{"compound": "Ta₂Nb₂AsP₃", "space_group": "Cm", "system": "-2.4% (010) biaxial strain", "method": "PET-MAD-S 1.6 (machine-learned potential)", "strain-induced change in total energy [meV atom⁻¹]": 18.30, "average in-plane stress (tensile positive) [GPa]": -7.832}
{"compound": "InP (indium(III) phosphide)", "space_group": "P6̄m2", "method": "vdW-DF-cx", "mean density of states in a window of roughly ±0.2 eV centred on EF [states/eV per atom]": 0.499, "mean Fermi velocity ⟨vF⟩ [10⁵ m/s]": 8.385, "shear modulus (VRH average) [GPa]": 22.91, "Young's modulus (Voigt–Reuss–Hill average) [GPa]": 61.43, "energy difference ΔE with respect to the wurtzite phase [meV atom⁻¹]": 329.8, "measured": "InP (F-43m): shear modulus 33 GPa, Young's modulus 86 GPa"}
{"compound": "ordered Sn₀.₁₂₅Si₀.₃₇₅Ge₀.₅", "space_group": "R3m", "system": "-1.5% (0001) biaxial strain", "method": "DFT (LDA)", "volume [Å3/atom]": 22.4}
{"compound": "Ta₄WTi₂C₇", "space_group": "Cm", "method": "DFT-r2SCAN", "minimum distance from Ta to its nearest neighbors [angstrom]": 2.145, "longest Ta bond length in the first coordination shell [angstrom]": 2.259}
{"compound": "quartz-type aluminium arsenate", "system": "at the lattice parameters of AlPO₄", "method": "DFT-PBEsol", "CBM effective mass [m0]": 0.49}
{"compound": "YGa2Al3N6", "space_group": "Cm", "method": "DFT-PBE", "volume [Å3/atom]": 12.2}
{"compound": "Zn₃Se₂Te", "space_group": "P6₃mc", "method": "DFT-r2SCAN", "formation energy from the elements [eV atom⁻¹]": -0.72}
{"compound": "TaSi₇C₈", "space_group": "R3m", "method": "SevenNet-0 (machine-learned potential)", "volume [Å3/atom]": 10.9}
{"compound": "cubic spinel cadmium indium oxide", "method": "AM05", "CBM effective mass [m0]": 0.14}
{"compound": "NbMoSSe₃", "space_group": "P3m1", "method": "PBE+SOC", "mean density of states in a window of roughly ±0.2 eV centred on EF [states/eV per atom]": 0.454}
{"compound": "MoVSe₄", "space_group": "P6̄m2", "method": "rev-vdW-DF2", "mean density of states in a window of roughly ±0.2 eV centred on EF [states/eV per atom]": 0.306, "spin polarization near EF [%]": -28.35, "largest local magnetic moment (spin contribution) [Bohr magnetons]": 0.792}
{"compound": "ordered Ge₀.₂₅Si₀.₇₅", "space_group": "P3m1", "system": "+1.6% strain applied along the [0001] axis", "method": "Tersoff (force field)", "remark": "without LO-TO splitting", "highest optical phonon frequency at Γ [cm^-1]": 513, "measured": "Ge0.25Si0.75 (diamond-type random alloy, Fd-3m): highest zone-centre phonon 502 cm⁻¹ (film, 300 K, Raman scattering)"}